{"compound": "MgS", "space_group": "P63mc", "measured": "MgS (Fm-3m): volume = 17.61 Å³/atom (diffraction)", "method": "PET-OMat-S+D3(BJ) (machine-learned potential)", "volume per atom [A^3/atom]": 22.2}
{"compound": "Ta3TiN2", "space_group": "#156", "method": "PET-OMat-S (machine-learned potential)", "bulk modulus B_0 [GPa]": 238}